Simulation summary

* BaFeO3 [R3m]: r²SCAN net magnetic moment 0.3 μB per atom [measured: BaFeO3 (cubic perovskite, Pm-3m): saturation moment per atom = 0.7 μB (powder, in a saturating field, magnetisation)]
* BaGa2Si2 [#139], (116) slab: r²SCAN surface energy 0.5 J/m²
* Sr-doped Ga30In6N36: VASP (PBE+U) level above the valence edge 0.8708 eV, log10 of the hole capture coefficient -6.70 cm³/s, DLTS peak temperature 398 K, luminescence energy 1.20 eV
* L21 Pd2ZrAl, (331) slab: r²SCAN surface energy 1.7 J/m²
* ZrRh [#221], (211) slab: r2SCAN+rVV10 work function 3.7 eV
* aluminum-doped 4H-SiC with a doping concentration of 10^19 cm⁻³, annealed at 1200 °C after growth at 1500 °C, an anion share of 0.5 and a hydrogen pressure of 10^−1 bar: our DFT code (r2SCAN) (remark: hydrogen from H2 or its compound with the anion, whichever gives it the lower chemical potential) log10 of the holes per cm³ 18.25, acceptor level 0.160 eV, log10 of the compensating charge per cm³ 12.95, supersaturation -0.546 eV
* TiC-gated stack of 2.1-nm-thick HfO2 on 0.7-nm-thick SiO2 with 1 N at the second atomic plane and with 3 of the O-plane sites and 4 of the contact-plane sites left empty: PBE work of separation 8.98 J/m²
* α-MgCl2: DD-RSH-CAM calculated excess of the least direct gap over the band gap by DD-RSH-CAM 0.07 eV
* Si: silicon with 1 As and 2 C added, and 2 Si removed, structure 12ee4a: our DFT code (PBEsol) energy from the start 0.13 eV
* BeZr6I12 [#148]: r2SCAN+rVV10 density 5.54 g/cm³, energy above competing phases -46 meV/atom, cohesive energy 4.06 eV/atom
* Ti6Ge5 [#72], (100) slab: r²SCAN (remark: on (100), with the saddle 0.27 eV below the gas) barrier to splitting gaseous H2 in r2SCAN 0.00 eV
* cation-first junction between InP and underlying GaInAs2 held at +2% strain: VASP (PBE) (remark: positive if it keeps its carrier in the second material) valence band offset 0.377 eV, conduction band offset 0.453 eV
* MoTe2, doped with 10^20.1 cm⁻³ Sb, grown at 800 °C with anion share 0: VASP (PBEsol with hybrid band edges) log10 of the holes per cm³ 18.62, supersaturation 0.149 eV
* BaB2O4 [#60]: r²SCAN density 3.75 g/cm³, energy above competing phases 9 meV/atom, cohesive energy 6.57 eV/atom [measured: BaB2O4 (β, R3c): density = 3.85 g/cm³ (calculated from X-ray cell, X-ray diffraction)]
* CaIn [#221]: r²SCAN density 4.55 g/cm³, energy above competing phases 7 meV/atom, cohesive energy 2.82 eV/atom, states at Fermi level 0.43 per eV per atom
* ZrPtGe [#216]: r2SCAN+rVV10 net magnetic moment 0.0 μB per atom